Computed values

## tetragonal Na2Pt2B (space group P4/mbm, No. 127), pH: 7
a Pourbaix diagram (r2SCAN, with tabulated energies of ions and oxides) results
ΔG_pbx (pH 7, 1.23 V): 2.84 eV atom⁻¹
atomic fraction lost to dissolution or gas evolution at pH 7 and 1.23 V (excluding O and H): 60 %
volume of oxygen-bearing solid decomposition products relative to the original volume at 1.23 V and pH 7: 0.8

## InTeCl (space group C2/m)
r2SCAN+rVV10 results
E_form: -0.87 eV atom⁻¹